With PET-OMat-S+D3(BJ) (machine-learned potential), we obtain for MgAgAlSe3 (Cm) a bulk modulus of 55 GPa. Calculations on LaY₄LuO₉ (#8) with SevenNet-0 (machine-learned potential) yield a bulk modulus of 132 GPa. With PBEsol, we obtain for CsNa₂Sb (#166) a bulk modulus of 11 GPa. With MACE-MPA-0 (machine-learned potential), we obtain for Ni4Ag5 (I4/mmm) a bulk modulus of 112 GPa. With PET-OMAD-S (machine-learned potential), we obtain for LaAu4Al3 (P4/mmm) a bulk modulus of 99 GPa. Calculations on Na4SrCSe (P-6m2) with MACE-MPA-0 (machine-learned potential) (remark: doubtful: it relaxed to a cell whose proportions differ from the given one's by over 8%) yield a bulk modulus of 28 GPa. With PBEsol, we obtain for Ru₂Pt₇ (#162) a bulk modulus of 300 GPa. Calculations on Pd₂CoIn (#123) with MACE-MPA-0 (machine-learned potential) yield a bulk modulus of 132 GPa. Calculations on alpha-PbO2-type titanium dioxide with r2SCAN yield a bulk modulus of 231 GPa. As measured, it has a bulk modulus of 206 GPa (quasi-hydrostatic compression in a laser-heated diamond anvil cell). With HSE06, we obtain for Sr₄CaZn (#123) a bulk modulus of 15 GPa. Calculations on InB₃Al₄N₈ (#160) with PET-OMat-S (machine-learned potential) yield a bulk modulus of 208 GPa. With HSE06, we obtain for ordered Mg₀.₅Zn₀.₅In (#166) a bulk modulus of 47 GPa. With MACE-MPA-0 (machine-learned potential), we obtain for Nb₃Ni₄ (#139) a bulk modulus of 159 GPa. With r2SCAN, we obtain for SnSi₅ (#155) a bulk modulus of 84 GPa. With MACE-MPA-0 (machine-learned potential), we obtain for Ba₂IrAl (#160) a bulk modulus of 15 GPa. With PET-OMat-S (machine-learned potential), we obtain for CuCo3Ni2 (Amm2) a bulk modulus of 190 GPa. Calculations on CuAu-type copper indium sulfide with PBEsol yield a bulk modulus of 76 GPa. Measurements on CuInS2 (I-42d) find a bulk modulus of 75 GPa. Calculations on calcium bromide (#62) with HSEsol+SOC yield a bulk modulus of 12 GPa. With PET-OMat-S (machine-learned potential), we obtain for Re₅Fe (#65) a bulk modulus of 311 GPa. With PET-OMat-S (machine-learned potential), we obtain for V₂Co₃Cu (#38) a bulk modulus of 194 GPa. With SevenNet-l3i5 (machine-learned potential), we obtain for LiMg2AlSe4 (I-4) a bulk modulus of 39 GPa. With HSE06, we obtain for EuMgAl₃ (#119) a bulk modulus of 51 GPa. Calculations on Nb₂IrGe₂ (#127) with MACE-MPA-0 (machine-learned potential) yield a bulk modulus of 183 GPa. With SevenNet-l3i5 (machine-learned potential), we obtain for Ti₃MoGa₂ (#65) a bulk modulus of 123 GPa. With PET-OMat-S (machine-learned potential), we obtain for Ti₅VC₂ (#6) a bulk modulus of 134 GPa. With PBEsol, we obtain for V2CrCu (P4/mmm) a bulk modulus of 215 GPa. With r2SCAN, we obtain for Au₂CuTiTe₄ (#121) a bulk modulus of 58 GPa. With PBEsol, we obtain for Cd₆Cu (#148) a bulk modulus of 52 GPa. With PET-OMat-S (machine-learned potential), we obtain for Ir₂In₅ (#15) a bulk modulus of 89 GPa. With AM05, we obtain for Be4FeGe (F-43m) a bulk modulus of 159 GPa. With HSE06, we obtain for Mg₂Pt₉Ir (#123) (remark: doubtful) a bulk modulus of 217 GPa. With PET-OMat-S (machine-learned potential), we obtain for V₄TaC₅ (#87) a bulk modulus of 277 GPa.